cubic perovskite ETO / B3LYP / theoretical smallest valence-to-conduction band separation at the same k-point 0.83 eV
D88 pentatitanium trisilicide / rVV10 / bulk modulus K 140 GPa [lab value: bulk modulus = 140 GPa (single crystal, Hill average of elastic constants measured by resonance)]
K₂ZnSn₂Se₆ (space group P4/ncc, #130) / revPBE (remark: it relaxed far from the starting structure) / cell parameter a 8.807 angstrom / cell length c 20.153 angstrom [lab value: a = 8.151, c = 19.57 Å (293 K, diffraction)]
Bi2WO6 (space group Pca21) / vdW-DF2 / formation enthalpy -1.98 eV atom⁻¹ [lab value: formation enthalpy = -1441 kJ/mol (oxide-melt solution calorimetry)]
galenobismutite (PbBi₂S₄) / HSE06+D3 / average volume per atom 23.8 Å3/atom [lab value: volume = 25.19 Å³/atom (diffraction)]
L10 FePt (space group P4/mmm) / r2SCAN0 / θD 326 K [lab value: FePt (L1_0, P4/mmm): Debye temperature = 340 K (correlated Debye model)]
Fe₂BP₃O₁₂ (space group P6₃/m, #176) / rev-vdW-DF2 / average volume per atom 11.6 Å3/atom [lab value: volume = 11.49 Å³/atom (293 K, diffraction)]
ordered scheelite-type bismuth iron molybdate / r2SCAN+U, corrected for spin-orbit coupling / formation enthalpy -1.66 eV atom⁻¹
perovskite YTiO₃ / DFT (r2SCAN) / net magnetic moment μ 0.20 Bohr magnetons per atom [lab value: saturation moment per atom = 0.16 μB (orthorhombic GdFeO3-type perovskite, single crystal, magnetometry)]
cubic cesium lead trichloride (space group Pm3̄m, #221) / r2SCAN+D3 / single-crystal elastic constant C33 60.7 GPa / single-crystal elastic constant C44 5.4 GPa / single-crystal elastic constant C66 5.4 GPa [lab value: C44 = 5.04 GPa (by ultrasound)]
rock-salt calcium telluride / OFR2 / G (polycrystalline average) 26.8 GPa / aggregate Young's modulus 66.2 GPa / isotropic Poisson's ratio 0.236 / single-crystal elastic constant C11 96.1 GPa / single-crystal elastic constant C12 14.5 GPa / single-crystal elastic constant C13 14.5 GPa
AlI3 (space group P21/c) / optB86b-vdW / cell parameter a 9.565 angstrom / unit-cell parameter b 6.012 angstrom / cell length c 11.863 angstrom / crystallographic angle β 107.90 deg
trigonal cesium bismuth bromide, based on the r²SCAN-rVV10 crystal structure / HSE06 with spin-orbit coupling / theoretical smallest valence-to-conduction band separation at the same k-point 2.40 eV [lab value: band gap = 2.59 eV (undoped)]
L21 Co₂TiAl / RPBE / net magnetic moment μ 0.25 Bohr magnetons per atom [lab value: saturation moment per atom = 0.175 μB (L2_1)]
NdVO4 (space group I41/amd), on the r2SCAN structure / r2SCANh (remark: 4f levels left out) / theoretical VBM–CBM gap 4.24 eV [lab value: optical gap = 3.72 eV (zircon, single crystal, 298 K, UV-vis absorption)]
C15 ZrMo2 (space group Fd-3m) / hybrid DFT (HSE06) / net magnetic moment μ 0.07 Bohr magnetons per atom
ferruccite (NaBF4) (space group Cmcm) / SCAN / formation enthalpy -3.19 eV atom⁻¹ [lab value: formation enthalpy = -1844 kJ/mol]
wulfenite (PbMoO4) (space group I41/a), on the r2SCAN structure / LC-ωPBE / theoretical VBM–CBM gap 8.68 eV
CeS (space group Fm-3m) / RPBE / local spin moment on Ce 0.67 μ_B [lab value: ordered moment = 0.57 μB (cubic, for Ce, 4.2 K)]
B27 iron monoboride / r2SCAN0 / bulk modulus K 174 GPa [lab value: bulk modulus = 248 GPa (powder, X-ray diffraction in a diamond anvil cell to 24 GPa)]
Na₂Zn₃(SeO₃)₄ (space group C2/c, #15) / DFT (PBE) / average volume per atom 15.3 Å3/atom [lab value: volume = 14.16 Å³/atom (293 K, diffraction)]
CaGa2O4 (space group Pna21) / r2SCAN0 / average volume per atom 12.8 Å3/atom [lab value: volume = 12.69 Å³/atom (diffraction)]
D022 VPt₃ / DFT (PBEsol) / average volume per atom 14.4 Å3/atom [lab value: volume = 14.58 Å³/atom (diffraction)]
orthorhombic germanium(IV) sulfide (space group Fdd2, #43) / r2SCAN+D4 / formation enthalpy -0.40 eV atom⁻¹ [lab value: GeS2 (phase not stated): formation enthalpy = -125.4 kJ/mol (298 K)]
antifluorite magnesium germanide / DFT (PBE) / single-crystal elastic constant C33 108 GPa / single-crystal elastic constant C44 41.9 GPa / single-crystal elastic constant C66 41.9 GPa [lab value: C44 = 46.5 GPa (sound velocities)]
A15 vanadium-gallium / DFT (r2SCAN) (remark: in its own antiferromagnetic order) / net magnetic moment μ 0.00 Bohr magnetons per atom
MnV2O4 (space group Fd-3m) / r2SCAN0 / theoretical smallest valence-to-conduction band separation at the same k-point 4.04 eV
A15 trichromium silicide / DFT (PBE) / formation enthalpy -0.34 eV atom⁻¹ [lab value: formation enthalpy = -138.1 kJ/mol]
m-gallium(II) telluride / DFT (PBEsol) (remark: the highest polar mode's) / zone-centre transverse optical phonon frequency 270 cm^-1
CsDyZnTe₃ (space group Cmcm, #63) / DFT (PBE) (remark: 4f levels left out) / theoretical VBM–CBM gap 1.39 eV [lab value: band gap = 2.12 eV (approximate value)]
HgCl (space group I4/mmm), on the r2SCAN+rVV10 structure / DD-RSH-CAM with spin-orbit coupling / theoretical smallest valence-to-conduction band separation at the same k-point 4.60 eV
mullite-type PbAlO(BO₃) / B3LYP / single-crystal elastic constant C33 130 GPa / single-crystal elastic constant C44 77.9 GPa / single-crystal elastic constant C66 55.0 GPa